First-principles data

In5GaSe3S3 (No. 156), Pb dopant on a Ga site, sublattice concentration 1/4; HSE06+D3(BJ) (remark: doubtful); computed largest energy gap near the Fermi level 0.375 eV; total spin magnetic moment of the cell 0.500 μB; largest on-site spin moment 0.079 μB
orthorhombic perovskite strontium hafnate (No. 62), Se dopant on an O site (site 1 of 2), sublattice concentration 1/24; HSEsol; computed largest energy gap near the Fermi level 4.747 eV; computed energy separation between the highest filled and lowest empty states 4.747 eV [experimental value: SrHfO3 (Pnma): band gap 6.1 eV (film, spectroscopic ellipsometry)]
ordered Cd0.25Zn0.75S0.5Se0.5 (No. 6), neutral S-on-Cd antisite, 32-site supercell; hybrid DFT (HSE06); computed largest energy gap near the Fermi level 2.216 eV; computed energy separation between the highest filled and lowest empty states 2.216 eV
Sr3Sn2O7 (No. 63), S dopant on an O site (site 2 of 4), sublattice concentration 1/14; DD-RSH-CAM; computed largest energy gap near the Fermi level 3.821 eV; computed energy separation between the highest filled and lowest empty states 3.821 eV
ordered Ga0.25Al0.75P0.5As0.5 (No. 160), neutral interstitial F, 32-site supercell; hybrid DFT (HSE06); computed largest energy gap near the Fermi level 2.067 eV; computed energy separation between the highest filled and lowest empty states 0.000 eV
BaH2At (No. 8), neutral At vacancy (7-fold site), 32-site supercell; hybrid DFT (HSE06) (remark: doubtful: it relaxed to a cell whose proportions differ from the given one's by over 8%); computed largest energy gap near the Fermi level 2.764 eV; computed energy separation between the highest filled and lowest empty states 0.999 eV; total spin magnetic moment of the cell 1 μB; largest on-site spin moment 0.024 μB
CsGeBiBr6 (No. 149), S dopant on a Br site, sublattice concentration 1/18; hybrid DFT (HSE06); computed largest energy gap near the Fermi level 1.983 eV; computed energy separation between the highest filled and lowest empty states 1.096 eV; total spin magnetic moment of the cell 1 μB; largest on-site spin moment 0.274 μB
GaAl6As7 (No. 119); hybrid DFT (HSE06); computed largest energy gap near the Fermi level 2.057 eV; computed energy separation between the highest filled and lowest empty states 2.057 eV
MgAl2O4 (magnesium aluminate) (No. 63), S dopant on an O site (next to 4 Al), 6.25% S-doped; evGW0@PBEsol; computed largest energy gap near the Fermi level 6.340 eV; computed energy separation between the highest filled and lowest empty states 6.340 eV
In3Al2NP4 (No. 8); hybrid DFT (HSE06); computed largest energy gap near the Fermi level 0.818 eV; computed energy separation between the highest filled and lowest empty states 0.818 eV
NaCrSe2 (P-3m1); hybrid DFT (HSE06); computed largest energy gap near the Fermi level 1.421 eV; computed energy separation between the highest filled and lowest empty states 1.421 eV; largest on-site spin moment 3.166 μB [experimental value: NaCrSe2 (R-3m): ordered moment 2.36 μB (for Cr, powder neutron diffraction)]
wurtzite MgTe (P63mc), Hf substituting for Mg, 1 in 18; DSH; computed largest energy gap near the Fermi level 2.276 eV; computed energy separation between the highest filled and lowest empty states 1.608 eV; total spin magnetic moment of the cell 2 μB; largest on-site spin moment 1.219 μB [experimental value: undoped MgTe (β, wurtzite, P63mc): band gap 3.49 eV (direct)]